Computed values

ordered Rb₀.₅K₀.₅AlBr₄ (space group Cmmm, orthorhombic)
functional: rVV10
atomic volume: 33 Å3/atom

TiGeO₄ (space group Cmmm, orthorhombic)
functional: DFT-PBE
remark: without LO-TO splitting
highest Γ-point phonon frequency: 772 cm-1

Sn₂CGe (space group P4̄m2, tetragonal), at 4 GPa
functional: DFT-PBEsol
change in cell volume: -4.447 %

ordered InSe₀.₅S₀.₅, ultrathin sheet
functional: PBE0@PBE
calculated minimum direct energy gap: 3.186 eV

Ga₃B₂As₄Sb (space group R3m, rhombohedral), (0001) plane strained biaxially by -1%
functional: PET-OMAD-S (machine-learned potential)
E(ε) − E(0): 1.830 meV/atom
mean in-plane normal stress in the tension-positive convention: -1.461 GPa

KGeI3 (space group R3m)
functional: HSE06@PBE
calculated electronic band gap: 1.4 eV

ZrSn₃S₄Se₄ (space group P3m1, trigonal)
functional: HSEsol
calculated electronic band gap: 0.8 eV

HfTiO4 (space group P21/m)
functional: HSEsol
calculated minimum direct energy gap: 4.455 eV

ScBiFe₂O₆ (space group R3, rhombohedral)
functional: MACE-MPA-0 (machine-learned potential)
bulk modulus B: 132 GPa

NaFeO2 (space group P41212)
functional: DFT-r2SCAN
largest single-site spin moment (m_max): 3.870 Bohr magnetons
measured: NaFeO2 (β, Pna21): ordered moment 4.2 μB (for Fe, 290 K)

ZrSSe, ultrathin sheet
functional: HSE06@PBE
calculated minimum direct energy gap: 2.351 eV

InBNP (space group P3m1, trigonal), in the GaBNP lattice
functional: DFT-PBE
C33: 590.6 GPa
C44: 7.49 GPa
Poisson's ratio ν_H in the Hill approximation: 0.406

LiI (space group P6₃mc, hexagonal), (0001) plane strained biaxially by +1.2%
functional: DFT-PBE
static dielectric constant ε_0: 5
measured: unstrained LiI (Fm-3m): static permittivity 16.85

MgCdInGa3O8 (space group R3m)
functional: SevenNet-l3i5 (machine-learned potential)
bulk modulus B: 150 GPa

ordered Hf₀.₅Zr₀.₅Cl₄ (space group P2, monoclinic), (001) in-plane biaxial strain of +3%, no out-of-plane cell relaxation
functional: rev-vdW-DF2
E(ε) − E(0): 5.112 meV/atom
mean in-plane normal stress in the tension-positive convention: 0.896 GPa

Pd6Ge2Si (space group P-6), -1.2% biaxial strain in the (0001) plane
functional: DFT-PBEsol
atomic volume: 14 Å3/atom

HfZrTaO₆ (space group P3m1, trigonal)
functional: DFT-PBE
mean density of states in a window of roughly ±0.2 eV centred on E_F: 0.688 states/eV per atom

HfZrTi2Se8 (space group Pmm2), +3.6% shear strain between [100] and [010]
functional: PBE+D3(BJ)
mean nearest-neighbour (NN) spacing: 2.538 Å
distance from zirconium to the closest atom in its first coordination shell: 2.545 Å
distance from zirconium to the furthest atom in its first coordination sphere: 2.789 Å

high quartz (SiO₂), at 5 GPa
functional: DFT-PBE
atomic volume: 14 Å3/atom
measured: SiO2 (P6222) at ambient pressure: volume 13.23 Å³/atom (diffraction)

TaW₂MoSe₈ (space group Pmm2, orthorhombic), (010) in-plane biaxial strain of +2%, no out-of-plane cell relaxation
functional: DFT (LDA)
remark: doubtful
mean density of states in a window of roughly ±0.4 eV centred on E_F: 0.255 states/eV per atom

BaFe₂ZrO₆ (space group R3, rhombohedral)
functional: CHGNet 0.3.0 (machine-learned potential)
atomic volume: 13 Å3/atom

AgInSn (space group F4̄3m, cubic)
functional: PET-OMAD-S (machine-learned potential)
C11: 47.27 GPa
C12: 57.07 GPa
C44: -8.86 GPa

RhPtCo₃Al₁₀ (space group Pm, monoclinic), (001) plane strained biaxially by +1.5%
functional: DFT-PBEsol
unit cell dimension a: 5.056 Å
b lattice parameter: 4.217 Å
unit-cell edge length c: 11.42 Å
ρ: 5.195 g cm⁻³
mean nearest-neighbour (NN) spacing: 2.445 Å
distance from cobalt to the closest atom in its first coordination shell: 2.368 Å

AgTaO₃ (space group R3̄c, rhombohedral)
functional: DFT (LDA)
atomic volume: 12 Å3/atom
measured: AgTaO3 (R3c): volume 12.10 Å³/atom (diffraction)

Ba2FeNbO6 (space group P4/mmm)
functional: PW91
net magnetic moment μ: 0.4 Bohr magnetons per atom

ZnInGaTe₄ (space group C2, monoclinic), (001) plane strained biaxially by -1.5%
functional: LAK
hole effective mass (harmonic mean over directions): 0.259 m0

defect chalcopyrite CdIn₂Te₄
functional: DFT-PBE
lowest zone-center optical phonon frequency (negative if imaginary): 45.18 cm-1

Sc₂InN₃ (space group I4/mmm, tetragonal)
functional: DFT-PBE
heat of formation: -1.1 eV atom⁻¹

TiTaC₂ (space group P4/mmm, tetragonal), in the ZrTaC₂ lattice
functional: RPBE
mean density of states in a window of roughly ±0.2 eV centred on E_F: 0.333 states/eV per atom
⟨v_F⟩: 6.377 10⁵ m/s

LaY₃O₆ (space group R3, rhombohedral)
functional: HSE06@PBE
calculated minimum direct energy gap: 6.252 eV

ordered Cd₀.₂₅Mg₀.₅Zn₀.₂₅O (space group Amm2, orthorhombic), (001) plane strained biaxially by +2.4%
functional: DFT-PBEsol
atomic volume: 14 Å3/atom

Be₄TeO₇ (space group F4̄3m, cubic), (111) plane strained biaxially by -1.5%
functional: DFT-PBEsol
hole effective mass (harmonic mean over directions): 1.433 m0
E(ε) − E(0): 5.986 meV/atom
mean in-plane normal stress in the tension-positive convention: -6.774 GPa